When Pb₂ErSbO₆ [Fm3̄m] is calculated with mBEEF, the net spin moment is 0.30 μ_B/atom.
When CuCdGaS₃ [Cc] (71% unlike-species pairs, P1 ordering) is calculated with DFT-PBEsol, the maximum zone-centre vibrational frequency of the computational cell is 365.2 1/cm and the ΔE relative to the Cm configuration is 1.517 meV/atom.
When CaAgTeI [R3̄m] is calculated with rev-vdW-DF2, the effective mass of electrons is 0.25 m_e.
When KFeAlH₆ [P312] is calculated with DFT-HSE06, the D_calc is 2.255 g/cm^3, the average nearest-neighbour interatomic distance is 1.720 angstrom, the lattice parameter a is 4.316 angstrom, the unit-cell edge length c is 5.843 angstrom and the mean bond length between the Fe site and its 6 nearest neighbours is 1.599 angstrom.
When Ti₅Co₆Ni [Immm] (P = 1.5 GPa) is calculated with MS-PBEl, the near-Fermi-level density of states (DOS, window half-width ≈ 0.4 eV) is 0.737 states/eV per atom.
We ran PET-OMat-S (machine-learned potential) on Co₄Ni [Immm] and found that its volume per atom is 10.8 Å3/atom.
When C₆N₆O₃ [P2₁] (P = 4 GPa) is calculated with rVV10, the effective mass of electrons is 1.96 m_e.
When BaTi2O5 [Pnma] (+0.75% biaxial strain in the (100) plane) is calculated with DFT-r2SCAN, the longest O–neighbour distance in the first coordination sphere is 2.016 angstrom and the strain perpendicular to the (100) plane is -0.960 %.
When Ta₂MoO₈ [Cmm2] is calculated with DFT-r2SCAN (remark: doubtful), the effective mass of electrons is 2.77 m_e.
We ran DD-r2SCANH on Cd₄SiGe₃N₈ [P4̄] and found that its computed minimum direct band gap is 2.678 eV.
Experiment gives unstrained PtS (P42/mmc) a band gap of 1.4 eV (powder, diffuse reflectance). When PtS [P4₂/m] (ε_biax = +2% in the (100) plane, all other strains zero) is calculated with DFT (LDA), the computed band gap E_g is 0.00 eV.
We ran DFT (LDA) on Sr₂ScAuO₆ [Fm3̄m] (P = 6 GPa) and found that its computed band gap E_g is 1.75 eV.
When V₃PtN [Pm3̄m] is calculated with BEEF-vdW, the enthalpy of formation is -0.74 eV per atom.
We ran DFT (LDA) on Mg₂Co₂Si [P4/mbm] (fixed Mg₂Co₂Ge cell) and found that its near-Fermi-level density of states (DOS, window half-width ≈ 0.2 eV) is 0.765 states/eV per atom.
When SrPtF₆ [Fm3̄m] ((001) biaxial strain, ε = +1.5%) is calculated with DFT-r2SCAN (remark: doubtful), the effective mass of electrons is 1.82 m_e.
We ran DFT-r2SCAN on Cs₃KAg₂As₂ [Pm] (fixed Cs₃KAg₂P₂ cell) and found that its bulk modulus B_0 is 24 GPa.
We ran WC on BaRhO₃ [P6₃/mmc] and found that its near-Fermi-level density of states (DOS, window half-width ≈ 0.2 eV) is 0.555 states/eV per atom.
We ran DFT-PBEsol on BaMg₅Ga₂ [Immm] and found that its volume per atom is 24.5 Å3/atom.
We ran DFT (LDA) on Al₆Si₅ [R3̄c] (uniaxial strain ∥ [0001]: +1%) and found that its volume per atom is 18.8 Å3/atom.
We ran DFT-PBEsol on Cd₂ZnSe₂Te [P3m1] and found that its speed of sound (shear waves, polycrystal) is 1.785 km/s and its Debye characteristic temperature from elastic data is 196.3 K.
We ran HSE12 on MnFeZn₄ [Immm] and found that its net spin moment is 1.13 μ_B/atom.
We ran DFT-r2SCAN on GaAl₅As₄Sb₂ [P3m1] and found that its enthalpy of formation is -0.43 eV per atom.
We ran DFT-HSE06 on Rb₃TaTe₄ [I4̄3m] and found that its enthalpy of formation is -0.90 eV per atom.
We ran DFT-r2SCAN on Zn₃Pb₅Se₄Te₄ [Cm] (fixed Zn₃Hg₅Se₄Te₄ cell) and found that its median energy of optical transitions is 2.978 eV.